crystal & symmetry & case & method & remark & result & measured \\
\hline
L11 PtAg & R-3m & - & PET-OMat-S (machine-learned potential) & - & atomic volume 16.4 Å3/atom & - \\
GaN & P63/mmc, hexagonal & - & GGA-PBEsol & - & incompressibility 220 GPa & GaN (hexagonal, P63mc): bulk modulus 188 GPa \\
Nb2S5 & I4/mmm, tetragonal & - & GGA-PBE & - & atomic volume 34.5 Å3/atom & - \\
VTaSe5 & Pm, monoclinic & at p = 2 GPa & GGA-PBE & - & computed VBM–CBM gap 0.00 eV & - \\
NiRh2Sn & Fm-3m & - & MACE-MPA-0 (machine-learned potential) & - & atomic volume 14.7 Å3/atom & volume 14.44 Å³/atom (diffraction) \\
TiSnPb2O6 & P4mm, tetragonal & uniaxial strain ∥ [100]: -3% & HSE & - & computed VBM–CBM gap 3.41 eV & - \\
GeBi2SeTe3 & Imm2, orthorhombic & - & PET-OMat-S (machine-learned potential) & without LO-TO splitting & highest optical phonon frequency at Γ 222 cm-1 & - \\
B2 ZrCu & - & biaxially strained by +1.5% in the (111) plane & DFT-LDA & doubtful & relative change in the (111) interplanar spacing -1.483 % & - \\
GaInSe2 & R3m, rhombohedral & - & PET-MAD-S 1.6+D3(BJ) (machine-learned potential) & - & c44 10.45 GPa & - \\
SnS2 & Pa-3, cubic & - & PBE+D3(BJ) & - & relative energy E_rel (reference: Fd-3m structure) 201.1 meV/atom & - \\
CuLaSrO4 & I4mm, tetragonal & - & PET-MAD-S 1.6 (machine-learned potential) & - & atomic volume 13.0 Å3/atom & - \\
CuS & P42/mmc, tetragonal & uniaxial strain ∥ [110]: -0.5% & DFT-LDA & - & atomic volume 17.0 Å3/atom & unstrained CuS (P63/mmc): volume 17.01 Å³/atom (diffraction) \\
VMnLiF6 & P42nm, tetragonal & biaxially strained by -2.25% in the (110) plane & PET-OMat-S (machine-learned potential) & - & E(ε) − E(0) 6.237 meV/atom; ⟨σ∥⟩ (tension positive) -3.800 GPa & - \\
TlAgSe & Pnma, orthorhombic & at the lattice parameters of AgTlTe & GGA-PBEsol & - & GH 13.17 GPa; Young's modulus (Voigt–Reuss–Hill average) 34.11 GPa; isotropic Poisson ratio (VRH) 0.295; isotropic aggregate VP 2.368 km s⁻¹; aggregate shear-wave velocity VS 1.277 km s⁻¹; elastic Debye temperature θD 141.8 K & - \\
GaLiCl4 & C2/m, monoclinic & uniaxial strain ∥ [010]: +3% & PBE+D3(BJ) & - & E(ε) − E(0) 3.282 meV/atom; uniaxial stress (tension positive) 1.689 GPa & - \\
V2K3CsF12 & P-4m2, tetragonal & - & PBE+U & - & atomic volume 18.1 Å3/atom & - \\